First-principles data

Crystal & Space group & Case & Theory & Remark & Result & experiment \\
\hline
Fe$_{4}$Co$_{4}$PtNi intermetallic & Amm2, no. 38 & - & PET-OMat-S (machine-learned potential) & - & average volume per atom 11.7 Å³/atom & - \\
In$_{2}$GaAl$_{3}$Sb$_{6}$ (indium gallium aluminum antimonide) & Pm, no. 6 & Ga$_\text{In}^{×}$ (site 1 of 2), 24-atom supercell & r2SCAN & - & mean outward displacement of first-shell atoms from the defect site -0.114 angstrom; maximum displacement of a host atom from its unrelaxed position 0.144 angstrom & - \\
NbPd$_{2}$Al intermetallic & P4/mmm, no. 123 & Nb$_\text{Pd}^{×}$, 32-atom supercell & r²SCAN+SOC & - & density of states within about 0.4 eV of the Fermi energy 0.588 states/eV per atom & - \\
PtAgO$_{2}$ (platinum silver oxide) & P2/m, no. 10 & Hg$_\text{Ag}$ (site 2 of 2), 1-in-6 replacement & AM05 & doubtful: it includes the strain energy of another functional's geometry & substitution energy E$_{sub}$ 0.12 eV & - \\
K2Sn2S5 & C2/c & As substituting for S (site 1 of 3), 1 in 20 & r²SCAN+rVV10 & - & total spin moment per cell 1 μB; highest spin moment of any atom 0.501 μB & - \\
Sc$_{3}$Pt$_{2}$Zn$_{9}$ intermetallic & C2/m, no. 12 & v$_\text{Pt}^{×}$, supercell size: 28 atoms, reference: pure elements & PBEsol & - & formation enthalpy 2.77 eV & - \\
NbVB (niobium vanadium boride) & I4/mmm, no. 139 & - & MGGAC & - & calculated band-gap energy 0.00 eV & - \\
Cr3Si & Pm-3n & - & HSE06 & - & average volume per atom 11.0 Å³/atom & volume = 11.81 Å³/atom (diffraction) \\
Ta$_{2}$TiC$_{3}$ (tantalum titanium carbide) & P-3m1, no. 164 & - & TM & - & density of states within about 0.4 eV of the Fermi energy 0.305 states/eV per atom & - \\
PtPdCa2O6 & P312, no. 149 & - & PBEsol & - & average volume per atom 13.5 Å³/atom & - \\
RuIr$_{2}$NiAl$_{4}$ intermetallic & P4mm, no. 99 & (110) surface plane, thickness t = 10.5 Å & HSE06 & - & calculated band-gap energy 0.00 eV & - \\
TaNb$_{2}$O$_{6}$ (tantalum niobium oxide) & P4$_{2}$/mnm, no. 136 & (001) surface plane, thickness t = 17.5 Å & SG4 & - & density of states within about 0.2 eV of the Fermi energy 0.346 states/eV per atom & - \\